Calculated properties

Task: estimate the r²SCAN+rVV10 result for Dy5Ru2Te2 (#64) (remark: 4f moments left out).
Answer: net spin moment 0.0 μB/atom

Task: estimate the r²SCAN result for CaAg3Ga2 (#65).
Answer: mass density 7.15 g/cm3, decomposition energy ΔE_d (compound minus competing phases) 49 meV per atom, atomization energy per atom 2.98 eV/atom and total density of states (TDOS) at E_F 0.33 per eV per atom

Q: What does r²SCAN+U give for YMnW2O8 (Pc)?
A: The G is 48 GPa and the elastic modulus is 129 GPa.

Q: What does r²SCAN+rVV10 give for InGa3As4 (#215)?
A: The mass density is 5.42 g/cm3, the decomposition energy ΔE_d (compound minus competing phases) is 20 meV per atom and the atomization energy per atom is 3.39 eV/atom.

Task: estimate the HSE result for BaLa2ZnS5 (#140).
Answer: theoretical E_g 2.3 eV

Task: estimate the r²SCAN+U result for copper metavanadate (CuV2O6) (#2) (remark: the magnetic order is undecided).
Answer: maximum local magnetic moment 0.71 μB, μ_0M 0.11 T and magnetic energy difference ΔE = E_other − E_FM (lowest-energy other order) 0.0 meV per magnetic atom
In experiments on CuV2O6 (P-1), the ordered moment is 0.7 μB (triclinic, for Cu, 0 K, powder neutron diffraction with NMR extrapolation).

Task: estimate the r²SCAN result for Co2Ir (#8).
Answer: maximum local magnetic moment 2.08 μB, μ_0M 1.38 T, magnitude of the spin polarisation P at the Fermi energy 46 % and magnetic energy difference ΔE = E_other − E_FM (lowest-energy other order) 70 meV per magnetic atom

Q: What does r²SCAN give for the (10-11) surface of Ca3Pd2 (R-3)?
A: The energy of oxygen adsorption with the regularized-restored SCAN (r²SCAN) functional is -2.24 eV, the E_ads of CO (r2SCAN) is -1.21 eV and the E_ads(O) − E_ads(CO) (r²SCAN) is -1.032 eV.

Task: estimate the r²SCAN result for Pd6C (#15).
Answer: formation energy from the elements 0.0 eV/atom

Task: estimate the HSE06+D3 result for In3Ga5O12 (#230).
Answer: theoretical E_g 3.6 eV

Q: What does r²SCAN give for BaSr2O3 (P-3m1)?
A: The mass density is 5.40 g/cm3, the decomposition energy ΔE_d (compound minus competing phases) is 20 meV per atom and the atomization energy per atom is 5.23 eV/atom.

Q: What does r²SCAN+rVV10 give for Al4Se3 (Pnnm)?
A: The net spin moment is 0.0 μB/atom.